Computed values

## (110)-oriented Sc₅GaTe₄ surface (I4/m, tetragonal), film 12.9 angstroms in thickness
DFT-PBEsol results
density of electronic states g(E) within roughly 0.2 eV on either side of the Fermi level: 0.515 states/eV per atom

## Zr2Ti3C4N (Immm)
PET-OMat-S (machine-learned potential) results
bulk modulus K: 236 GPa

## Zr5TiZn6 (Cmmm)
DFT-r2SCAN results
lattice parameter a: 4.650 angstrom
length of lattice vector b: 13.95 angstrom
lattice parameter c: 6.601 angstrom
calculated density: 6.952 g/cm3
average distance from each atom to its closest neighbor: 2.806 angstrom
minimum interatomic distance: 2.764 angstrom

## Hf2TiPd4As4 (P1), Zr substituting for Hf (15-fold site), 1 in 6
revTPSS results
calculated E_gap (HOMO-LUMO): 0.000 eV

## ZrCuSiAs-type LaZnAsO (P4/nmm, tetragonal)
DFT (LDA) results
calculated width of the largest electronic gap close to E_F: 0.492 eV
calculated E_gap (HOMO-LUMO): 0.492 eV
experiment: band gap = 1.5 eV (tetragonal ZrCuSiAs-type, quoted from earlier work)

## La₃HfSb₅ (P6₃/mcm, hexagonal), neutral antisite antimony on the hafnium sublattice (SbHf), 36 atoms/cell
MS0 results
density of electronic states g(E) within roughly 0.4 eV on either side of the Fermi level: 0.319 states/eV per atom

## L12 Ni₃Fe (Pm3̄m, cubic)
WC results
density of electronic states g(E) within roughly 0.4 eV on either side of the Fermi level: 0.821 states/eV per atom
spin polarization P close to the Fermi level: -60.04 %
highest spin magnetic moment among all atomic sites: 2.908 μB
experiment: ordered moment = 2.97 μB (Cu3Au type (L1_2), for Fe, 298 K, neutron diffraction and magnetization)

## Li₈IrO₆ (R3̄, rhombohedral), phosphorus-for-oxygen substitution (PO), 16.7% P doping
DFT-PBEsol results
lattice parameter c: 16.18 angstrom
mean dopant-site bond length (CN = 7): 2.427 angstrom
relative variation of the volume per atom: 15.39 %

## (112̄0)-oriented TaSnSe₂ surface (P6̄m2, hexagonal), film 5.1 angstroms in thickness
DFT-PBEsol results
remark: doubtful
density of electronic states g(E) within roughly 0.2 eV on either side of the Fermi level: 0.657 states/eV per atom

## (010)-oriented SnZnO₂ surface (Pm, monoclinic), film 8.5 angstroms in thickness
DFT-HSE06 results
electron affinity: 2.89 eV

## Ga₂S₂Te (I4₁md, tetragonal)
SG4 results
cell volume per atom: 24.9 A^3/atom

## Zr₂V₃W (R3̄m, rhombohedral), neutral vanadium-site vacancy (v_V), 24 atoms/cell
r2SCAN+SOC results
density of electronic states g(E) within roughly 0.4 eV on either side of the Fermi level: 1.302 states/eV per atom

## (101)-oriented Hf₂PdCu₂ surface (P4/mbm, tetragonal), film 12.3 angstroms in thickness
HISS results
remark: doubtful: it includes the strain energy of another functional's geometry
surface formation energy: 1.90 J/m2

## Ta2Co3Sn, (10-10) film, about 13 Å thick (on the ordered crystal's own axes)
DFT-HSE06 results
E_vac − E_F: 4.57 eV

## RuIrNi₂Al₄ (R3̄m, rhombohedral)
DFT-PBEsol results
density of electronic states g(E) within roughly 0.2 eV on either side of the Fermi level: 0.529 states/eV per atom
elastic constant C11: 318.9 GPa
elastic constant C12: 161.9 GPa
elastic constant C13: 118.4 GPa
elastic constant C33: 361.3 GPa
elastic constant C44: 37.29 GPa

## Ni₂AgSi, thin film exposing the (110) face, about 8 Å thick, orientation given in the ordered crystal's axes, with copper in place of the outermost silver
DFT-r2SCAN results
E_vac − E_F: 4.60 eV

## (001)-oriented Pb₈Te surface (I4/mmm, tetragonal), film 5.0 angstroms in thickness
DFT-PBEsol results
surface formation energy: 0.29 J/m2

## KRhTe₂ (P3̄m1, trigonal)
DFT-r2SCAN results
CBM effective mass: 0.28 mₑ

## MgMnSi (P4/nmm), (100) surface, 9.5 Å film
BEEF-vdW results
E_vac − E_F: 4.47 eV

## Ta2OsRu (C2)
DFT-PBEsol results
density of electronic states g(E) within roughly 0.4 eV on either side of the Fermi level: 0.691 states/eV per atom
mixing enthalpy with respect to Imma TaRu and Imma TaOs: -5.033 meV/atom

## Cd₂SnGeP₄ (I4̄, tetragonal)
DFT-HSE06 results
calculated width of the largest electronic gap close to E_F: 1.430 eV
calculated E_gap (HOMO-LUMO): 1.430 eV

## MgCdZn₂O₄ (I4̄, tetragonal), copper-for-cadmium substitution (CuCd), on 1 of 5 sublattice sites
DFT-r2SCAN results
lattice parameter a: 4.705 angstrom
lattice parameter c: 9.070 angstrom
mean dopant-site bond length (CN = 4): 1.982 angstrom
relative variation of the volume per atom: -1.870 %

## SnSb₂Te₄ (R3̄m, rhombohedral)
rVV10 results
calculated E_gap (HOMO-LUMO): 0.104 eV

## Li₃NbO₄ (I4̄3m, cubic), phosphorus-for-oxygen substitution (PO) (next to 5 Li and 1 Nb), on 1 of 16 sublattice sites
r2SCAN+D3(BJ)-ATM results
M_tot per cell: 1 μB
highest spin magnetic moment among all atomic sites: 0.463 μB